MgHf₂O₅ (magnesium hafnium oxide) [Cmcm], (001) face, 15.5-Å-thick slab; PBEsol; calculated lowest direct band-gap energy E_dir 3.886 eV
Co-Ag-Cu compound CoAgCu₃ [Imm2], (010) face, 7.3-Å-thick slab; PET-OMat-S (machine-learned potential); specific surface energy 1.51 J m⁻²
Ge₃Si₃N₈ [P6̄], In_Ge defect, substitution level 1/6; LDA (remark: doubtful: the moment doesn't fit the electron count, so bands are partly filled on this k-mesh); total spin moment per cell 0.673 μB; maximum site-projected spin moment 0.278 μB
thortveitite-type cadmium pyroarsenate; PBE; unit-cell parameter a 7.118 Å; b-axis length 9.247 Å; c-axis length 4.955 Å [experimental value: a = 6.945, b = 9.037, c = 4.853 Å (X-ray diffraction, on the paper's own axes)]